formula & space group & system & functional & remark & cell volume per atom [Å³/atom] & expt. \\
\hline
orthorhombic W2Si3C5 & Imm2 & +3% strain applied along the [010] axis & DFT (PBEsol) & doubtful: the cells may differ in a second way, such as a distortion that only some of them made, so their differences needn't come from the stated change & 11 & - \\
orthorhombic Zr3Co4Si4 & Immm & (001) in-plane biaxial strain of -0.8% & DFT (PBEsol) & - & 14 & - \\
tetragonal HfNi4S4 & I-42m & (110) in-plane biaxial strain of -0.5% & r2SCAN+rVV10 & - & 16 & - \\
orthorhombic Li2GeO3 & Cmc2_1 & - & DFT (r2SCAN) & - & 11 & volume = 10.66 Å³/atom (diffraction) \\
CHF3 & P63 & at 3 GPa & r2SCAN+D3(BJ) & - & 10 & - \\
orthorhombic HgO & - & (010) in-plane biaxial strain of -0.8% & r2SCAN+D3(BJ) & - & 16 & unstrained HgO (Pnma): volume = 16.07 Å³/atom (diffraction) \\
TiPt3 & Pmmn & - & EAM (force field) & - & 16 & TiPt3 (P-3m1): volume = 14.61 Å³/atom (diffraction) \\
monoclinic Ni2Cu3Pt3Al2 & Pm & - & MACE-MPA-0 (machine-learned potential) & - & 14 & - \\
triclinic C4H8N2O2Se & P-1 & -3% strain applied along the [010] axis & HSE06+D3 & - & 10 & - \\
monoclinic Si5C & P2/m & (001) in-plane biaxial strain of -1.5% & DFT (PBEsol) & - & 16 & - \\
Ag2Te2Se & C2/m & -4.5% biaxial strain in the (001) plane & DFT (r2SCAN) & - & 25 & - \\
monoclinic Al2TaC2 & C2/c & - & hybrid DFT (HSE06) & - & 12 & - \\